With MACE-MPA-0 (machine-learned potential), we obtain for monoclinic Y3Mg2CaTe3Se3 (Cm) a G_H of 24.94 GPa, an isotropic Young's modulus in the Voigt–Reuss–Hill (VRH) scheme of 64.63 GPa, a maximum zone-centre phonon frequency ω_max of the modelled cell of 190.8 1/cm, a ΔE_mix vs. R3m CaYTeSe and R3m MgYTeSe of 4.509 meV atom⁻¹, a Hill-averaged Poisson ratio of 0.296 and a longitudinal wave velocity of the polycrystalline aggregate of 4.088 km/s.
With DFT-LDA, we obtain for cubic ScN (uniaxial strain ε = +3% along [111]) an atomic volume of 11.1 Å3/atom. Experiment gives unstrained ScN (Fm-3m) a volume of 10.94 Å³/atom (diffraction).
Calculations on rhombohedral Ag3Rb3Sb2 (R-3m) with HSE06 hybrid DFT yield a calculated lowest direct bandgap of 1.909 eV.
With DFT-LDA, we obtain for orthorhombic IrRu5CrTi (Amm2) a density of electronic states g(E) within roughly 0.4 eV on either side of the Fermi level of 1.051 states/eV per atom.
With HSE06 hybrid DFT, we obtain for orthorhombic ZrGe (Cmcm) a density of electronic states g(E) within roughly 0.2 eV on either side of the Fermi level of 0.274 states/eV per atom.
With vdW-DF3-opt1, we obtain for ZrAgGa2 (P4/mmm) a calculated energy gap of 0.00 eV.
With HSE03, we obtain for orthorhombic AlInPSb (Pmm2) (at p = 3 GPa) a calculated energy gap of 0.82 eV.
Calculations on orthorhombic Al2InP3 (Imm2) (at p = 3 GPa) with r2SCAN meta-GGA yield a longest center-to-vertex distance in the Al coordination polyhedron of 2.357 angstrom and a relative change in volume ΔV/V_0 of -3.303 %.
Calculations on tetragonal InLa2MgN (P4/mmm) with PET-OMat-S (machine-learned potential) yield a G_H of 40.39 GPa, an isotropic Young's modulus in the Voigt–Reuss–Hill (VRH) scheme of 100.2 GPa, a second-order elastic constant C11 of 130.9 GPa, a second-order elastic constant C12 of 24.19 GPa, a second-order elastic constant C13 of 47.61 GPa and a second-order elastic constant C33 of 83.26 GPa.
With DFT (PBEsol), we obtain for Ga2AlB2Sb5 (R3m) a G_H of 37.02 GPa, an isotropic Young's modulus in the Voigt–Reuss–Hill (VRH) scheme of 93.08 GPa, a second-order elastic constant C11 of 111.1 GPa, a second-order elastic constant C12 of 37.48 GPa, a second-order elastic constant C13 of 33.21 GPa and a second-order elastic constant C33 of 148.1 GPa.
With HSE06 hybrid DFT, we obtain for cubic Sn3CeO8 (Pm-3m) (remark: doubtful: the cell and its end members may not have kept one structure) a ΔE_mix vs. Fm-3m CeO2 and Fm-3m SnO2 of 98.73 meV atom⁻¹.
With HSE06 hybrid DFT, we obtain for triclinic W2HgZn3O8 (P1) (uniaxial strain ε = +1.2% along [001]) a calculated energy gap of 2.02 eV.
Calculations on orthorhombic SnSi3 (Pmma) (uniaxial strain ε = -1% along [001]) with PET-OMat-S (machine-learned potential) yield an atomic volume of 23.7 Å3/atom.
Calculations on monoclinic BaRbBO3 (C2/m) with OFR2 yield an effective mass of electrons of 0.58 m_e.
Calculations on orthorhombic PdSe2F (C2221) (uniaxial strain ε = +2% along [100]) with r2SCAN meta-GGA yield a density of electronic states g(E) within roughly 0.2 eV on either side of the Fermi level of 0.480 states/eV per atom, an E_strain of 0.891 meV atom⁻¹ and a uniaxial stress (+ tensile, − compressive) of 0.783 GPa.
Calculations on triclinic Hg4Pb2Se3S3 (P1) ((001) biaxial strain, ε = +1%) with BEEF-vdW (remark: doubtful: it relaxed to a cell whose proportions differ from the given one's by over 8%) yield an E_strain of 0.166 meV atom⁻¹ and a mean in-plane stress σ_∥ (positive = tensile) of 0.087 GPa.
With r2SCAN meta-GGA, we obtain for rhombohedral PbCdF6 (R-3) ((0001) biaxial strain, ε = +1.5%) an atomic volume of 15.9 Å3/atom.
With r2SCAN meta-GGA, we obtain for tetragonal Al2ZrGe (I4/mmm) an atomic volume of 17.3 Å3/atom.
With GLLB-SC, we obtain for monoclinic Mg6TeS4Se (Cm) an effective mass of electrons of 0.28 m_e.
Calculations on orthorhombic TiTaCN (Imm2) with MACE-MPA-0 (machine-learned potential) yield an atomic volume of 10.8 Å3/atom.
With r2SCAN meta-GGA, we obtain for Ba4SrO5 (I4/m) (+3.38% shear strain between [110] and [001]) a lowest zone-center optical phonon frequency (negative if imaginary) of 70.57 1/cm, a mean high-frequency relative permittivity of 3.834 and a static refractive index n(0) averaged over directions of 1.958.
With DFT (PBEsol), we obtain for orthorhombic In2Ga2P3Bi (Cmm2) an atomic volume of 25.3 Å3/atom.
Calculations on LaGaO2S (P4mm) with rVV10 (remark: doubtful) yield a directionally averaged hole effective mass (harmonic mean) of 0.639 m_e.
With r2SCAN meta-GGA, we obtain for tetragonal CuSr2 (I4/mmm) a D_calc of 3.770 g/cc, a mean nearest-neighbour distance of 3.266 angstrom, a lattice parameter a of 3.842 angstrom, a c-axis length of 14.25 angstrom and an average nearest-neighbor distance at the 8-coordinate Cu site of 3.266 angstrom.